{"formula": "PdSbSr", "sg": "#109", "xc": "r2SCAN+D3(BJ)", "density of states within about 0.4 eV of the Fermi energy [states/eV per atom]": 0.414}
{"formula": "Fr2I5Tl3(010) surface", "sg": "#12", "case": "t_film = 5.1 Å", "xc": "r2SCAN", "γ_surf [J m-2]": 0.1}
{"formula": "CdGa2InZn2", "sg": "#99", "xc": "PBEsol", "remark": "doubtful", "formation energy referenced to the P4/nmm phases of ZnInGa and ZnCdGa [meV/atom]": 2.810}
{"formula": "CuS3SrY(010) surface", "sg": "#11", "case": "t_film = 3.9 Å", "xc": "r2SCAN+D3(BJ)", "remark": "doubtful: it includes the strain energy of another functional's geometry", "γ_surf [J m-2]": 0.8}
{"formula": "YHf5N6", "sg": "C2/m", "case": "(010) surface, 14.5 Å film", "xc": "HSEsol", "remark": "doubtful", "density of states within about 0.2 eV of the Fermi energy [states/eV per atom]": 0.282}
{"formula": "Ca2GaNi3Si4", "sg": "#21", "case": "Pd substitutional on Ni (4-fold site), sublattice concentration 1/9", "xc": "r2SCAN+rVV10", "density of states within about 0.4 eV of the Fermi energy [states/eV per atom]": 0.362}
{"formula": "Hf3S4Se4Ti", "case": "2D sheet", "xc": "r2SCAN+D3(BJ)", "ionization potential [eV]": 6.1}
{"formula": "SSb4SeTe4", "sg": "#6", "xc": "r2SCAN+D3(BJ)", "average electron effective mass [m_e]": 0.22}
{"formula": "monoclinic GaTe", "case": "Cl substitutional on Te (site 3 of 3), sublattice concentration 1/18", "xc": "r2SCAN+D3(BJ)", "calculated widest gap in the density of states around E_F [eV]": 1.131, "calculated energy gap between occupied and unoccupied states [eV]": 0.000, "expt.": "GaTe (C2/m): band gap 1.79 eV (roughly, extrapolated from 10 K, by photoreflectance, on a single crystal)"}
{"formula": "Au3Cu2Zn3(10-10) surface", "sg": "#189", "case": "t_film = 6.0 Å", "xc": "PBEsol", "calculated band gap E_g [eV]": 0.0}
{"formula": "RuCoNi", "sg": "C2/m", "case": "(100) surface, 15.7 Å film", "xc": "SOGGA", "density of states within about 0.2 eV of the Fermi energy [states/eV per atom]": 1.513, "spin polarisation of the electronic states near the Fermi level [%]": -7.03, "highest spin magnetic moment among all atomic sites [Bohr magnetons]": 1.531}
{"formula": "KPZn", "case": "(11-20) slab, with a thickness of about 8 Å", "xc": "r2SCAN", "electron affinity [eV]": 2.2}
{"formula": "Co7Ti2", "case": "(001) slab, with a thickness of about 12 Å", "xc": "r2SCAN", "remark": "doubtful", "magnetization M [Bohr magnetons per atom]": 1.0}
{"formula": "Ag4PdPtY6", "sg": "#139", "xc": "MACE-MPA-0 (machine-learned potential)", "polycrystalline transverse sound velocity [km s⁻¹]": 2.006, "elastic Debye temperature θ_D [K]": 233.6}
{"formula": "SrAg5Al7", "sg": "Imm2", "xc": "r2SCAN", "a [Å]": 5.500, "b [Å]": 9.315, "c [Å]": 9.186}
{"formula": "Cr3Mn3O8", "sg": "#12", "case": "neutral missing O atom (site 2 of 3), 28-atom supercell, elemental reference states", "xc": "r2SCAN", "remark": "not the ground state", "formation enthalpy [eV]": 5.2}
{"formula": "NiCuZnAl", "sg": "P4mm", "case": "(110) surface, 8.2 Å film", "xc": "vdW-DF-cx", "density of states within about 0.2 eV of the Fermi energy [states/eV per atom]": 0.393}
{"formula": "CaMgY2", "sg": "#123", "xc": "rev-vdW-DF2", "density of states within about 0.2 eV of the Fermi energy [states/eV per atom]": 1.204, "mean Fermi speed [10⁵ m/s]": 1.759}
{"formula": "MgAg3In3", "case": "(0001) film, about 11 Å thick (on the ordered crystal's own axes), with Sn for the outermost In", "xc": "PBEsol", "remark": "doubtful", "density of states within about 0.2 eV of the Fermi energy [states/eV per atom]": 0.623}
{"formula": "Ge4N8SiSn", "sg": "#216", "case": "Ga substitutional on Ge, 25% Ga-doped", "xc": "r2SCAN", "a [Å]": 8.323, "⟨d_NN⟩ (dopant site, 6-fold coordination) [Å]": 2.047, "change in average atomic volume [%]": 0.981}
{"formula": "BCsH4(001) surface", "sg": "#216", "case": "t_film = 14.4 Å", "xc": "r2SCAN+D3(BJ)", "ionization potential [eV]": 6.7}
{"formula": "FeMnNi14", "sg": "#123", "xc": "r2SCAN", "a [Å]": 4.961, "c [Å]": 7.003}
{"formula": "SrTiF6", "sg": "R-3m", "case": "(11-20) surface, 10.7 Å film", "xc": "LDA", "ionization potential [eV]": 9.4}
{"formula": "Pb3SeTe2", "sg": "Immm", "case": "(001) surface, 13.4 Å film", "xc": "r2SCAN", "γ_surf [J m-2]": 0.3}
{"formula": "Cd2HgSe2Te(11-20) surface", "sg": "#156", "case": "t_film = 4.4 Å", "xc": "r2SCAN", "ionization potential [eV]": 5.7}
{"formula": "HfIn2O5", "case": "(001) slab, with a thickness of about 11 Å, orientation given in the ordered crystal's own axes", "xc": "N12-SX", "calculated direct band gap [eV]": 3.715}
{"formula": "Li2SSe3Ta2", "sg": "#156", "case": "Cl substitutional on Se (site 3 of 3), sublattice concentration 1/12", "xc": "LDA", "calculated widest gap in the density of states around E_F [eV]": 0.479, "calculated energy gap between occupied and unoccupied states [eV]": 0.000}
{"formula": "MgO4V2", "sg": "#141", "case": "Ta substitutional on vanadium, sublattice concentration 1/8", "xc": "r2SCAN", "remark": "doubtful: the reference from which the result counts may be unsound", "substitution energy [eV]": -0.6}
{"formula": "MgGaAlSe2Te2", "sg": "P1", "case": "Br substituting for Se (site 1 of 2), 1 in 10", "xc": "HSE06", "substitution energy [eV]": 1.0}
{"formula": "PbSSeSn(010) surface", "sg": "#8", "case": "t_film = 4.2 Å", "xc": "r2SCAN", "electron affinity [eV]": 3.8}
{"formula": "MgSc4C2S", "sg": "P-6m2", "case": "(11-20) surface, 8.4 Å film", "xc": "LDA", "remark": "doubtful: it includes the strain energy of another functional's geometry", "γ_surf [J m-2]": 1.7}
{"formula": "BaMg3", "sg": "#225", "xc": "r2SCAN", "formation energy [eV atom⁻¹]": 0.0}